Q: What does rev-vdW-DF2 give for orthorhombic ordered Ge0.25Si0.75O2 (Cmmm) (ε_biax = +1.6% in the (001) plane, all other strains zero)?
A: The calculated direct band gap is 3.510 eV.

Task: estimate the DFT (LDA) result for HfPd3 (R-3m) (remark: doubtful: it includes the strain energy of another functional's geometry).
Answer: E_form -0.90 eV atom⁻¹
Measurements on HfPd3 (P63/mmc) find a formation enthalpy of -354 kJ/mol.

Q: What does vdW-DF-C09 give for 2H-tungsten ditelluride?
A: The volume is 25.1 Å³ per atom.

Task: estimate the DFT-PBEsol result for hexagonal ordered Mg0.5Zn0.5O (P-6m2) (ε_biax = -1.5% in the (10-10) plane, all other strains zero).
Answer: low-frequency dielectric constant 9.7

Q: What does DFT-PBEsol give for monoclinic Ga3P2As (Cc) (fixed In3P2As cell)?
A: The mean nearest-neighbour distance is 2.551 Å and the average distance from the Ga site to its 4 nearest neighbors is 2.576 Å.

Q: What does PET-OMAD-S (machine-learned potential) give for monoclinic ordered Sc0.8Ga0.2N (C2/m)?
A: The volume is 10.8 Å³ per atom.

Task: estimate the PBE+U result for orthorhombic CoSrKO3 (Cmce).
Answer: net magnetic moment μ 0.00 μB/atom

Task: estimate the DFT-PBEsol result for zinc telluride.
Answer: compression modulus 51 GPa
Measurements on ZnTe (F-43m) find a bulk modulus of 51 GPa (zincblende).

Q: What does DFT-PBEsol give for rhombohedral Fe2ScAlO6 (R3)?
A: The volume is 9.9 Å³ per atom.

Task: estimate the DFT (LDA) result for tetragonal scandium tantalate (P-4m2) (P = 10 GPa) (remark: doubtful).
Answer: mean nearest-neighbour distance 1.986 Å, smallest first-neighbour distance of tantalum 1.956 Å and longest Ta–neighbour distance in the first coordination sphere 1.956 Å

Q: What does PET-OMAD-S (machine-learned potential) give for tetragonal W4VSi10 (I4/mmm) (-1% biaxial strain parallel to (100))?
A: The volume is 13.0 Å³ per atom.

Task: estimate the HSE06@PBE result for trigonal SnGeSi2O8 (P3).
Answer: calculated energy gap 5.34 eV